Simulation summary

PBEsol run on In6P5Sb (Cm), uniaxial [100] strain of -1% finished: average volume per atom = 26.7 Å3/atom
LDA run on GaIn3N4 (Pm), under biaxial strain of -0.75% in the (001) plane finished: average volume per atom = 13.8 Å3/atom
r2SCAN run on Al3As2Ga3Sb4 (Cm), under biaxial strain of -1.6% in the (100) plane finished: average volume per atom = 26.3 Å3/atom
PET-MAD-S 1.6 (machine-learned potential) run on PdPtSi2 (Cc) finished: average volume per atom = 14.9 Å3/atom
LDA run on CuAu-ordered GaInSb2 finished: average volume per atom = 30.7 Å3/atom
PBEsol run on AsKZn (P63/mmc) finished: average volume per atom = 25.9 Å3/atom [measured: volume 26.43 Å³/atom (diffraction)]
PET-MAD-S 1.6 (machine-learned potential) run on Al2InN4Sc (Pm) finished: average volume per atom = 12.6 Å3/atom
MACE-MPA-0 (machine-learned potential) run on Mg3O5Zn2 (R-3m) finished: average volume per atom = 9.9 Å3/atom